Calculated properties

Formula	Symmetry	System	Theory	Volume [Å³ per atom]	observed
tetragonal Nb5Zr4Mg	No. 123	-	r²SCAN	20.6	-
tetragonal PdReTa2	No. 123	-	GGA-PBE	16.7	-
tetragonal Rh2LaP2	No. 139	-	GGA-PBE	17.8	-
rhombohedral TcMnO3	No. 161	-	r²SCAN	11.0	-
orthorhombic GaFe2B2	No. 65	-	r²SCAN	9.1	-
YbNiH6	R-3m	-	r²SCAN	7.8	-
rhombohedral TaHfN2	No. 166	-	r²SCAN	11.1	-
orthorhombic PtSr2Si3	No. 69	-	r²SCAN	23.1	-
orthorhombic ZnK2S2	No. 72	-	r2SCAN+rVV10	25.6	-
rock-salt thorium mononitride	No. 225	-	r²SCAN	17.3	volume 17.01 Å³/atom (diffraction)
monoclinic Mo2BaO4	No. 11	-	r2SCAN+U	15.6	-
rhombohedral V3AlO6	No. 146	-	r2SCAN+rVV10	9.6	-
H-phase Ti2CS	-	-	r²SCAN	12.5	volume 12.49 Å³/atom (diffraction)
rhombohedral Re3S2Br5	No. 146	-	GGA-PBE	34.5	-
rhombohedral BeLiAs	No. 166	-	r²SCAN	14.8	BeLiAs (P4/nmm): volume 14.57 Å³/atom (diffraction)
beta-RuP4	P-1	-	r²SCAN	15.6	volume 15.44 Å³/atom (diffraction)
rhombohedral ScBeCuTe3	No. 160	-	r²SCAN	24.9	-
rhombohedral Cr3Fe2ZnO8	No. 166	-	r²SCAN	10.4	-
NaLiTe	Pnma	-	HSEsol	23.8	volume 25.07 Å³/atom (diffraction)
RbLuCdF6	P-3	-	r²SCAN	14.7	-
Sc2Fe3Si	P63/mmc	-	r²SCAN	14.5	-
monoclinic TiSb2S5	No. 3	-	vdW-DF-cx	26.5	-
tetragonal CdK2GeO4	No. 82	-	r2SCANh	16.5	-
zinc-blende MgSe	F-43m	-	r²SCAN	26.3	-
orthorhombic ordered ThTe2.5Se0.5	No. 59	-	r²SCAN	36.7	-
monoclinic TiCr2O5	No. 9	-	r2SCAN+U	10.2	-
monoclinic titanium tetrabromide	No. 13	without spin polarization	GGA-PBE	38.2	TiBr4 (Pa-3): volume 35.67 Å³/atom (diffraction)
infinite-layer NiNdO2	-	-	r2SCAN+U	12.7	volume 12.61 Å³/atom (diffraction)
rhombohedral MnGeTe3	No. 160	-	r2SCAN+rVV10	26.9	-
tetragonal PbAlSrH	No. 129	-	r2SCANh	22.5	-
cubic PaLuBa2O6	No. 225	-	GGA-PBE	16.9	-
hexagonal NiMn2Sb2	No. 187	-	r²SCAN	18.1	-